DFT results

At the HSE06 level, NiZnCl$_6$ [R$\bar{3}$] shows a calculated smallest direct gap of 1.518 eV. At the PET-OMAD-S (machine-learned potential) level, TiPtPb [F-43m] shows a shear modulus (Hill average) of 44.33 GPa, a Young's modulus (Hill average) of 119.8 GPa, an elastic constant C11 of 182.2 GPa, an elastic constant C12 of 110.0 GPa, an elastic constant C44 of 50.84 GPa and a Poisson's ratio (Hill average) of 0.351. At the GGA-PBEsol level, Ru2Ir3Ag3 [Pmm2] shows a density of 15.57 g/cm³, a mean distance to the nearest neighbour of 2.695 Å, a lattice constant a of 4.427 Å, a lattice constant b of 5.471 Å, a lattice constant c of 4.854 Å and a mean distance from the Ir site to its 12 nearest neighbours of 2.743 Å. At the HSEsol level, Cs2N3I [P4/mbm] shows a calculated smallest direct gap of 5.255 eV. According to rVV10, C8H10ClN3O [P-1] (at 1.5 GPa) has a lowest optical phonon at the zone centre (negative if imaginary) of 53.02 cm⁻¹. At the GGA-PBEsol level, cubic Na$_3$SbSe$_4$ (under 4.5 GPa pressure) (remark: doubtful) shows a mean electronic relative permittivity of 8.126 and a long-wavelength refractive index (mean over directions) of 2.851. According to GGA-PBEsol, CoIn$_2$SiO$_6$ [R3] has a largest spin moment on one atom of 2.560 μB. At the r²SCAN level, CrPt$_3$ [P6$_3$/mmc] (↑↑ spin arrangement) shows a net moment of 0.75 μB per atom. Experimentally, Cr0.25Pt0.75 (Pm-3m) has a saturation moment per atom of 0.63 μB (spontaneous magnetization). According to rVV10, RhC$_6$N$_6$H$_3$ [P$\bar{3}$1m] (+2.4% (0001) biaxial strain) (remark: doubtful: it relaxed to a cell whose proportions differ from the given one's by over 8%) has a calculated smallest direct gap of 5.095 eV. At the PET-OMat-S (machine-learned potential) level, NaLiWO$_4$ [I$\bar{4}$] (remark: without LO-TO splitting) shows a top optical phonon of 879 cm⁻¹. According to HSE06, Pd$_2$Si$_5$GeP$_4$ [P1] (ε_[010] = -3%, uniaxial) has a calculated band gap of 0.48 eV. At the rev-vdW-DF2 level, Cu$_3$BiSe$_4$ [P$\bar{4}$3m] shows a density of states within about 0.2 eV of the Fermi level of 0.619 states/eV per atom.